Simulation summary

Q: What does DFT (PBEsol) give for MgZn2S3 (space group #156)?
A: The V/N is 20.3 A^3/atom.

Q: What does DFT (r2SCAN) give for a (100)-oriented surface of Ti4CN (space group #65) (10.6 Å thick film) (remark: doubtful: it includes the strain energy of another functional's geometry)?
A: The surface energy σ is 2.79 J m⁻².

Q: What does DFT (r2SCAN) give for hexagonal WO3 (space group #191)?
A: The V/N is 14.9 A^3/atom.
As measured, WO3 (P6/mmm) has a volume of 14.99 Å³/atom (diffraction).

Q: What does DFT (r2SCAN) give for LiC (space group Immm)?
A: The unit-cell parameter a is 3.610 Å, the unit-cell edge length b is 4.822 Å, the unit-cell edge length c is 5.358 Å, the D_calc is 1.349 g/cm^3, the mean NN distance is 1.723 Å and the mean separation ⟨d⟩ between lithium and its 7 closest neighbors is 2.346 Å.
Experimentally, it has a = 3.656, b = 4.834, c = 5.442 Å (single crystal, powder X-ray diffraction, on the paper's own axes) and a density of 1.3 g/cm³ (orthorhombic).

Task: estimate the DFT (PBEsol) result for a (100)-oriented surface of Nb2W3Mo2 (space group #12) (4.9 Å thick film).
Answer: work function 3.99 eV

Q: What does PW91 give for Pb2Ti2O5S (space group #38)?
A: The V/N is 15.9 A^3/atom.

Q: What does HSE03 give for a neutral B interstitial in GaBSb2 (space group P-4m2) (64-atom cell) (remark: doubtful: the step to a band edge, which was taken from another method's bands, may not hold here)?
A: The calculated gap between the highest occupied and lowest unoccupied levels is 0.000 eV.

Q: What does DFT (r2SCAN) give for RhCo2 (space group #164)?
A: The magnetization M is 1.36 Bohr magnetons per atom.

Q: What does DFT (PBE) give for a 2D slab of VSnSSe3 (space group #8) (1-layer)?
A: The magnetization M is 0.14 Bohr magnetons per atom.

Q: What does HSE06@PBE give for Al_Ga^{0} (site 3 of 3) in Ga3AlO6 (space group #8) (simulation box of 30 atoms)?
A: The calculated widest gap in the density of states around EF is 4.593 eV and the calculated gap between the highest occupied and lowest unoccupied levels is 4.593 eV.
Experiment gives Al0.5Ga1.5O3 (alloy, monoclinic beta, C2/m) a band gap of 5.15 eV (film, XPS energy loss onset).

Q: What does DFT (PBEsol) give for VPtNi (space group #15)?
A: The smallest interatomic separation is 2.576 Å.

Q: What does DFT (PBEsol) give for W_Nb (site 1 of 2) in TaNbN2 (space group #187) (1-in-12 replacement)?
A: The substitutional energy is 1.63 eV.

Task: estimate the DFT (LDA) result for Ag_Ni (site 1 of 4) in Ti4Ni4GeSi3 (space group #6) (dopant: Ag, 12.5%) (remark: doubtful: the average over energy may be far from the value at the Fermi level itself, and can even change the other way).
Answer: N(E) within ~0.4 eV of EF 0.516 states/eV per atom

Task: estimate the DFT (PBE) result for a (110)-oriented surface of zinc-blende AlSb (8.8 Å thick film).
Answer: mean NN distance 2.677 Å, slab thickness between the outermost nuclei 7.173 Å and smallest interatomic separation 2.666 Å

Task: estimate the PET-OMAD-S (machine-learned potential) result for a (001)-oriented surface of rock-salt LuS (space group #225) (15.9 Å thick film).
Answer: surface energy σ 0.29 J m⁻²

Task: estimate the PET-OMAD-S (machine-learned potential) result for InGa2Al2P5 (space group #44).
Answer: formation energy -0.42 eV per atom